Calculated properties

We ran PBE0 on Hg4CdS5 (Imm2) and found that its theoretical minimum direct band gap is 1.235 eV.
When ZrNb2MoN4 (Cm) (+3% biaxial strain in the (100) plane) is calculated with DFT-r2SCAN, the lattice constant a is 12.47 Å, the b-axis lattice constant is 3.085 Å, the c-axis lattice parameter is 5.248 Å, the D_calc is 7.728 g/cm^3, the average nearest-neighbor distance ⟨d_NN⟩ is 2.230 Å and the minimum first-shell distance around Zr is 2.277 Å.
As measured, unstrained Cd5SeTe4 (alloy, F-43m) has a band gap of 1.43 eV (photoluminescence). When Cd5SeTe4 (R3m) ((0001) in-plane biaxial strain of +1.6%) is calculated with revPBE, the theoretical energy gap is 0.6 eV.
We ran DFT-r2SCAN on V5ZrCN5 (P3m1) (+2% biaxial strain in (0001), no Poisson relaxation) (remark: doubtful) and found that its elastic strain energy is 15.85 meV/atom.
When a sheet of YLuCl6 (+3% biaxial strain in its plane) is calculated with DFT-r2SCAN, the conduction band minimum below the vacuum level is 3.0 eV.
When SnMgSc2O6 (P-6m2) is calculated with DFT-PBEsol, the electron effective mass is 0.63 m_e.
We ran DFT (LDA) on Sn3SiS4Se4 (P-3m1) (remark: doubtful: the gap is so narrow that the bands may be inverted) and found that its electron effective mass is 0.41 m_e.
Measurements on GeBi4Te7 (P-3m1) find a formation enthalpy of -191 kJ/mol, or -0.165 eV/atom (quantitative DTA). We ran DFT-r2SCAN on GeBi4Te7 (P-3m1) (remark: doubtful: it includes the strain energy of another functional's geometry) and found that its E_f is -0.2 eV/atom.
We ran rSCAN on ReWS3Se (P3m1) (remark: doubtful: it includes the strain energy of another functional's geometry) and found that its E_f is -0.5 eV/atom.
When LiSbOTe (R3m) is calculated with DFT-PBEsol, the harmonic average of the effective mass of holes over crystal directions is 0.241 m_e.
When Ta5HfN6 (P-6m2) is calculated with AM05, the electronic DOS in a window of about ±0.4 eV centered on the Fermi energy is 0.210 states/eV per atom.
We ran PBE+U on Zn2Ni2OF6 (Fd-3m) and found that its mean atomic volume is 11 Å³/atom.
We ran AM05 on NbNa2SbO6 (R-3) and found that its harmonic average of the effective mass of holes over crystal directions is 2.598 m_e.
When Co3CdO4 (P3m1) is calculated with DFT-PBE, the D_calc is 5.665 g/cm^3, the average nearest-neighbor distance ⟨d_NN⟩ is 1.984 Å, the lattice constant a is 3.302 Å, the c-axis lattice parameter is 10.96 Å and the mean bond length between the Co site and its 4 nearest neighbours is 1.984 Å.
In the lab, unstrained NiO (rock salt, Fm-3m) shows an ordered moment of 2 μB (for Ni). We ran PBE+U on NiO (Fm-3m) (+2.4% biaxial strain in (001), no Poisson relaxation) (remark: not the ground state; doubtful) and found that its highest spin moment of any atom is 1.816 Bohr magnetons.
When Mo2SSe3 (Imm2) is calculated with DFT (LDA), the harmonic average of the effective mass of holes over crystal directions is 0.828 m_e.
When Pb2SeSO6 (Pm) (+2% biaxial strain in (010), no Poisson relaxation) is calculated with DFT-PBEsol, the average nearest-neighbor distance ⟨d_NN⟩ is 1.810 Å, the minimum first-shell distance around Pb is 2.505 Å and the longest Pb bond length in the first coordination shell is 3.042 Å.
Measurements on unstrained Cu3SbS4 (famatinite, I-42m) find a = 5.38, c = 10.76 Å and a density of 4.52 g/cm³. When famatinite Cu3SbS4 (I-42m) ((100) in-plane biaxial strain of -3%) is calculated with DFT-r2SCAN, the c-axis lattice parameter is 10.42 Å, the D_calc is 4.834 g/cm^3, the average nearest-neighbor distance ⟨d_NN⟩ is 2.287 Å, the minimum first-shell distance around S is 2.265 Å, the longest S bond length in the first coordination shell is 2.427 Å and the strain perpendicular to the (100) plane is 3.849 %.
When CdK4P2 (R-3m) (uniaxially strained by +1.6% along [11-20], zero transverse strain) is calculated with DFT-PBEsol, the electron effective mass is 0.26 m_e.
We ran DFT-PBEsol on TiHfSr2O6 (I4/m) and found that its lattice constant a is 5.610 Å, its c-axis lattice parameter is 8.067 Å, its D_calc is 6.508 g/cm^3, its average nearest-neighbor distance ⟨d_NN⟩ is 2.099 Å, its minimum first-shell distance around O is 1.961 Å and its longest O bond length in the first coordination shell is 2.068 Å.
We ran DFT-HSE06 on MnCaO2 (I4_1/amd) and found that its net magnetic moment μ is 0.0 Bohr magnetons per atom.
We ran vdW-DF-cx on TiWO4 (Pmn2_1) (pressurized to 6 GPa) and found that its mean atomic volume is 11 Å³/atom.
When Hg3S2Se (P3m1) (pressurized to 6 GPa) is calculated with PBE0, the theoretical minimum direct band gap is 0.517 eV.
When LaCa2CP (P4mm) ((001) in-plane biaxial strain of +1.5%) is calculated with DFT-r2SCAN, the mean atomic volume is 26 Å³/atom.